First-principles data

Compound; Space group; System; lab value; Theory; Result
intermetallic MgScCu2(110) surface; Fm-3m, cubic; slab thickness = 6.7 Å; -; DFT-r2SCAN; "nearest-neighbor distance averaged over all atoms 2.661 angstrom; slab thickness between the outermost nuclei 4.463 angstrom; min. internuclear distance 2.598 angstrom"
intermetallic MgAg2Cu; -; film with its surfaces parallel to the (110) planes, ≈11-Å-thick layer; -; DFT-PBEsol; mean density of states in a window of roughly ±0.2 eV centred on EF 0.328 states/eV per atom
YCuSi; P-6m2; (11-20) surface, 16.3 Å film; -; DFT-r2SCAN; "nearest-neighbor distance averaged over all atoms 2.530 angstrom; slab thickness between the outermost nuclei 14.09 angstrom; min. internuclear distance 2.287 angstrom"
As2GeHf6(10-10) surface; P-62m, hexagonal; slab thickness = 18.7 Å; -; DFT-HSE06; calculated energy gap 0.00 eV
TaWMo2Se8; Cm; neutral Se vacancy (site 8 of 8), 24-atom cell; -; r²SCAN+rVV10; "mean outward relaxation of the nearest neighbours around the defect -0.144 angstrom; maximum displacement of a host atom from its unrelaxed position 0.189 angstrom"
MgLa2Zn3In4; P-4m2; -; -; DFT-HSE06; mean density of states in a window of roughly ±0.4 eV centred on EF 0.283 states/eV per atom
intermetallic HfZr4Zn(110) surface; P4/mmm, tetragonal; slab thickness = 8.9 Å; -; BEEF-vdW; mean density of states in a window of roughly ±0.2 eV centred on EF 1.552 states/eV per atom
Cr2PdTe6; P-31m; sheet, 2 layers; -; PBEsol+DMFT; calculated energy gap 0.00 eV
Hf3NSi; -; film with its surfaces parallel to the (110) planes, around 10 Å in thickness, indices relative to the ordered structure's axes; -; DFT-PBEsol; mean density of states in a window of roughly ±0.2 eV centred on EF 0.702 states/eV per atom
La5NS4(010) surface; R-3m, rhombohedral; slab thickness = 7.9 Å; -; HISS; calculated energy gap 0.00 eV
CaIMgSb; R-3m, rhombohedral; -; -; MACE-MPA-0+D3(BJ) (machine-learned potential); lowest zone-centre optic mode frequency (negative when imaginary) 33.47 1/cm
Bi3Rh6SeTe8; P1, triclinic; two solute atoms far from each other; -; DFT-PBEsol; energy of the pair relative to the two isolated defects -0.018 eV
hexagonal zinc indium sulfide; P63mc, hexagonal; -; volume 22.63 Å³/atom (diffraction); r²SCAN+D3(BJ); cell volume per atom 22.7 Å3/atom
body-centered cubic strontium; -; H_i^{0} defect, supercell size: 32 atoms; -; DFT-r2SCAN; maximum displacement of a host atom from its unrelaxed position 0.220 angstrom
RbMgBO3; P213; neutral B interstitial, 24-atom cell; -; SCAN; "net magnetic moment of the simulation cell (spin only) 1 μB; highest spin moment of any atom 0.122 μB; median energy of optical transitions 11.69 eV"
HLa2LiO3; Immm, orthorhombic; Zr_La defect, x_Zr = 10%; -; DFT-HSE06; "calculated widest gap in the density of states around EF 2.747 eV; calculated electronic gap between occupied and empty levels 0.000 eV"